Crystal  Symmetry  Functional  Result  measured
Mn-Zn compound MnZn2  Fd-3m  DFT-PBE  max. atomic moment 3.67 Bohr magnetons; magnetisation μ0M 0.00 T; absolute spin polarisation at the Fermi level 0.0 %; lowest energy among non-FM spin configurations, referenced to FM -111 meV per magnetic atom  -
SrMoO3  Imma  DFT-r2SCAN  max. atomic moment 0.80 Bohr magnetons; magnetisation μ0M 0.00 T; absolute spin polarisation at the Fermi level 0.0 %; lowest energy among non-FM spin configurations, referenced to FM -109 meV per magnetic atom  -
Li3CoO4  Cmmm  r²SCAN+U  max. atomic moment 1.38 Bohr magnetons; magnetisation μ0M 0.00 T; lowest energy among non-FM spin configurations, referenced to FM -13 meV per magnetic atom  -
CeTe  Pm-3m  DFT-PBE  max. atomic moment 1.39 Bohr magnetons; magnetisation μ0M 0.36 T; absolute spin polarisation at the Fermi level 91 %; lowest energy among non-FM spin configurations, referenced to FM 0.0 meV per magnetic atom  CeTe (Fm-3m): ordered moment = 0.3 μB (for Ce)
C2FeO6Rb  P-421m  DFT-r2SCAN  max. atomic moment 3.78 Bohr magnetons; magnetisation μ0M 0.00 T; lowest energy among non-FM spin configurations, referenced to FM -47 meV per magnetic atom  -
alpha-molybdenum trichloride  -  DFT-r2SCAN  max. atomic moment 1.99 Bohr magnetons; magnetisation μ0M 0.00 T; lowest energy among non-FM spin configurations, referenced to FM -55 meV per magnetic atom  -
PbCuO2  Imma  DFT-r2SCAN  max. atomic moment 0.55 Bohr magnetons; magnetisation μ0M 0.00 T; lowest energy among non-FM spin configurations, referenced to FM -79 meV per magnetic atom  -
iron chloride (Fe3Cl8)  P2/m  r²SCAN+rVV10  max. atomic moment 3.76 Bohr magnetons; magnetisation μ0M 0.00 T; absolute spin polarisation at the Fermi level 0.0 %; lowest energy among non-FM spin configurations, referenced to FM -4 meV per magnetic atom  -